Computed values

crystal; symmetry; system; lab value; functional; remark; result
ULi₄O₅; No. 87; biaxially strained by +0.75% in the (001) plane; -; PBEsol; -; volume 10.0 Å³ per atom
SnGa₅Sr₅; No. 187; -; -; PET-MAD-S 1.6 (machine-learned potential); -; heat of formation -0.60 eV per atom
Y₃MgLi₂S₆; No. 12; under +2.25% shear between [001] and [010]; -; rMS-RPBEl; -; calculated bandgap 0.00 eV
C₁₄H₂₄Si₂; No. 12; under 1 GPa; -; HSE06+D3; doubtful; effective mass of electrons 2.12 m₀
Ti₅C₄O; No. 166; -; -; r2SCAN; -; "elastic constant C33 463.8 GPa; elastic constant C44 158.6 GPa; polycrystalline Poisson's ratio ν (Hill average) 0.217; speed of sound (longitudinal, polycrystalline) 9.794 km/s; speed of sound (shear waves, polycrystal) 5.888 km/s; θ_D from elastic constants 896.8 K"
CuSc₃; No. 221; -; -; optB88-vdW; doubtful: the average over energy may be far from the value at the Fermi level itself, and can even change the other way; electronic density of states near the Fermi level (within about 0.2 eV) 1.722 states/eV per atom
lithium carbodiimide; No. 139; biaxially strained by +0.5% in the (001) plane; -; PBEsol; -; "lowest zone-center optical phonon frequency (negative if imaginary) 287.6 1/cm; average ε_∞ 2.751; long-wavelength index of refraction (isotropic average) 1.659; Δn (n_e − n_o) 0.452"
Mn₃SiTe₄; No. 121; -; -; PBEsol; not the ground state; "electronic density of states near the Fermi level (within about 0.2 eV) 0.718 states/eV per atom; near-E_F spin polarization -94.13 %; maximum spin magnetic moment on a single atom 3.960 μB"
LiBC4N4; P-43m; -; -; SCAN+rVV10; -; effective mass of electrons 2.19 m₀
GaFe; No. 221; -; -; rev-vdW-DF2; -; "electronic density of states near the Fermi level (within about 0.2 eV) 1.195 states/eV per atom; mean Fermi speed 2.724 10⁵ m/s; near-E_F spin polarization -72.47 %; G_H 84.36 GPa; Young's modulus (Voigt–Reuss–Hill average) 220.0 GPa; elastic constant C11 249.0 GPa"
SnMgB₄; No. 191; -; -; HSE12; -; electronic density of states near the Fermi level (within about 0.2 eV) 0.207 states/eV per atom
In6S2OSe6; Imm2; -; -; PBEsol; doubtful; hole effective mass (harmonic mean over directions) 0.465 m₀
Zr₂TiC₂; No. 71; -; -; r2SCAN; -; "calculated density 5.850 g/cm3; avg. NN distance r_NN 2.228 angstrom; cell parameter a 3.224 angstrom; unit-cell parameter b 4.707 angstrom; lattice constant c 9.516 angstrom; ⟨d_NN⟩ (Ti site, 4-fold coordination) 2.215 angstrom"
C₆Br₆; No. 14; -; -; HSE06+D3(BJ); -; calculated bandgap 3.49 eV
LiPt₈; No. 139; -; -; PBEsol; -; incompressibility 254 GPa
ReLi₄Cs₂O₆; No. 164; -; -; PBEsol; -; lowest zone-center optical phonon frequency (negative if imaginary) -51.31 1/cm
W₃S₂Se₂Te₂; No. 156; -; -; rev-vdW-DF2; -; volume 21.8 Å³ per atom
tetragonal dimolybdenum boride; -; biaxially strained by +0.5% in the (001) plane; unstrained Mo2B (I4/mcm): volume 12.15 Å³/atom (diffraction); PBEsol; -; volume 12.0 Å³ per atom
InAlP2; P-4m2; +3% uniaxial strain along [001]; Al0.5In0.5P (alloy, F-43m): smallest direct gap 2.61 eV (film, 6e+17 carriers per cm³, p-type cladding layer in laser structure, photoreflectance); GW (G0W0@PBE); -; calculated minimum direct band gap 2.360 eV
Sc2Ni9Ga; P4/mmm; +1.2% biaxial strain in the (001) plane; -; r2SCAN; doubtful; "energy difference ΔE with respect to the unstrained lattice 2.081 meV atom⁻¹; average in-plane stress (tensile positive) 2.291 GPa"
CrTi₈; No. 139; -; -; HSE06; -; volume 16.7 Å³ per atom
ScGeNO₂; No. 24; -; -; MACE-MPA-0 (machine-learned potential); -; heat of formation -1.83 eV per atom
manganese carbodiimide; No. 194; -; -; SevenNet-l3i5 (machine-learned potential); not the ground state; "G_H 15.56 GPa; Young's modulus (Voigt–Reuss–Hill average) 43.16 GPa; elastic constant C11 68.20 GPa; elastic constant C12 25.38 GPa; elastic constant C13 60.58 GPa; elastic constant C33 303.3 GPa"
HgSn₂Pb₂S₅; No. 8; Cm ordering, 38% unlike pairs; -; mBEEF; doubtful: it includes the strain energy of another functional's geometry; relative energy vs. the Cm ordering with 14% heteroatomic pairs 1.066 meV atom⁻¹
ordered Hg₀.₂₅Cd₀.₇₅S₀.₇₅Te₀.₂₅; No. 156; -; -; r2SCAN; -; incompressibility 53 GPa
ZrCaPI; No. 160; -; -; r2SCAN; doubtful: the average over energy may be far from the value at the Fermi level itself, and can even change the other way; electronic density of states near the Fermi level (within about 0.2 eV) 0.461 states/eV per atom
Nb₂ZrSi₂C₅; No. 156; P3m1 ordering, 20% unlike pairs; -; BEEF-vdW; -; electronic density of states near the Fermi level (within about 0.4 eV) 0.299 states/eV per atom
SrCF; C2/m; -; -; LDA; -; θ_D from elastic constants 341.4 K
Co₂ZrEr; No. 225; -; -; optB88-vdW+U+SOC; -; calculated bandgap 0.00 eV
ordered GeS₀.₂₅Se₀.₇₅; No. 123; -; -; PBEsol; -; "elastic constant C44 32.09 GPa; polycrystalline Poisson's ratio ν (Hill average) 0.205; speed of sound (longitudinal, polycrystalline) 4.924 km/s; speed of sound (shear waves, polycrystal) 2.998 km/s; θ_D from elastic constants 357.8 K"
Ga₄SnS₇; No. 7; -; volume 22.91 Å³/atom (293 K, diffraction); r2SCAN; -; volume 23.4 Å³ per atom
AgHF2; P63/mmc; -; -; HSE06; -; calculated bandgap 3.73 eV